{"formula": "V5WC3", "sg": "P3m1", "xc": "DFT-PBEsol", "remark": "without LO-TO splitting", "highest zone-center phonon [cm⁻¹]": 714}
{"formula": "PdIrGe", "sg": "P6_3mc", "xc": "PET-OMat-S (machine-learned potential)", "shear modulus (Hill average) [GPa]": 46.56, "Young's modulus (Hill average) [GPa]": 128.0, "elastic constant C11 [GPa]": 288.9, "elastic constant C12 [GPa]": 191.9, "elastic constant C13 [GPa]": 134.7, "elastic constant C33 [GPa]": 159.6}
{"formula": "YScTi", "sg": "I4mm", "case": "on the lattice of YScZr", "xc": "DFT-PBEsol", "calculated band gap [eV]": 0.00}
{"formula": "MoPdNi2Ge2", "sg": "P4mm", "case": "-0.5% uniaxial strain along [001]", "xc": "TPSS", "density of states within about 0.2 eV of the Fermi level [states/eV per atom]": 0.835}
{"formula": "Ca3MgCuAg", "sg": "I4/mmm", "xc": "r²SCAN+SOC", "formation energy [eV per atom]": -0.10}
{"formula": "HSbS2", "sg": "C2/m", "case": "+2.4% biaxial strain in the (010) plane, other dimensions held", "xc": "r²SCAN+D3(BJ)", "mean distance to the nearest neighbour [Å]": 1.888, "shortest distance from H to its first shell of neighbours [Å]": 1.351, "longest distance from H to its first shell of neighbours [Å]": 1.351}
{"formula": "CdZnAl2In2O8", "sg": "Cm", "xc": "DFT-PBEsol", "transverse speed of sound in a polycrystal [km/s]": 2.610, "elastic Debye temperature [K]": 387.0}
{"formula": "Mg2Zn3CdS2Se4", "sg": "P1", "case": "-1.5% biaxial strain in the (100) plane", "xc": "DD-RSH-CAM", "calculated smallest direct gap [eV]": 3.521}
{"formula": "Y2SbTe", "sg": "P4/mmm", "xc": "DFT-PBEsol", "elastic Debye temperature [K]": 266.6}
{"formula": "CaZn2PBr3", "sg": "Pm", "xc": "DFT-PBEsol", "calculated smallest direct gap [eV]": 1.650}
{"formula": "magnesium molybdate", "sg": "Cmcm", "xc": "DFT-HSE06", "calculated band gap [eV]": 5.39, "experiment": "MgMoO4 (C2/m): optical gap = 4.97 eV (the energy at which the edge's Urbach tails converge, from 100 to 500 K, by optical absorption, on a single crystal)"}
{"formula": "Ca2CuN2", "sg": "I4/mmm", "xc": "DFT-HSE06", "calculated band gap [eV]": 0.00}
{"formula": "TaNb2Au6", "sg": "R-3m", "case": "at 4 GPa", "xc": "PET-MAD-S 1.6 (machine-learned potential)", "volume [Å³ per atom]": 16.8}
{"formula": "Sc4HfCd", "sg": "P4/mmm", "xc": "DFT-r2SCAN", "phonon-limited resistivity at 300 K [μΩ cm]": 89.8}
{"formula": "TlHCl", "sg": "I4/mmm", "xc": "PET-MAD-S 1.6 (machine-learned potential)", "formation energy [eV per atom]": -0.76}
{"formula": "Nb2GaC MAX phase", "sg": "P63/mmc", "case": "+1.5% biaxial strain in the (0001) plane", "xc": "DFT (LDA)", "density of states within about 0.2 eV of the Fermi level [states/eV per atom]": 0.452}
{"formula": "Rb3InH6", "sg": "Fm-3m", "xc": "PET-OMat-S (machine-learned potential)", "lowest optical phonon at the zone centre (negative if imaginary) [cm⁻¹]": -224.2}
{"formula": "Ir2Ga3", "sg": "P-3m1", "xc": "BEEF-vdW", "elastic constant C33 [GPa]": 255.6, "elastic constant C44 [GPa]": 37.70, "Poisson's ratio (Hill average)": 0.365, "longitudinal speed of sound in a polycrystal [km/s]": 4.222, "transverse speed of sound in a polycrystal [km/s]": 1.948, "elastic Debye temperature [K]": 257.3}
{"formula": "Cs2NaLi3F6", "sg": "C2", "xc": "r²SCAN+D3(BJ)-ATM", "mean electronic relative permittivity": 2.236, "long-wavelength refractive index (mean over directions)": 1.495}
{"formula": "La2CuGaSb", "sg": "P4/mmm", "xc": "HISS", "calculated band gap [eV]": 0.00}
{"formula": "Sr2Ir2AlSi", "sg": "P4mm", "case": "-3% biaxial strain in the (001) plane", "xc": "DFT-r2SCAN", "strain normal to the (001) plane [%]": 7.795}
{"formula": "InSnSb", "sg": "P3m1", "case": "+0.75% uniaxial strain along [0001]", "xc": "rev-vdW-DF2", "density of states within about 0.2 eV of the Fermi level [states/eV per atom]": 0.405, "mean Fermi velocity [10⁵ m/s]": 8.331, "energy relative to the unstrained cell [meV/atom]": 0.245, "uniaxial stress, positive in tension [GPa]": 0.202}
{"formula": "ordered PbS0.5Te0.5", "sg": "I-42d", "xc": "PET-OMAD-S (machine-learned potential)", "volume [Å³ per atom]": 39.9}
{"formula": "CsGaPH", "sg": "P3m1", "xc": "TASK", "calculated smallest direct gap [eV]": 2.667}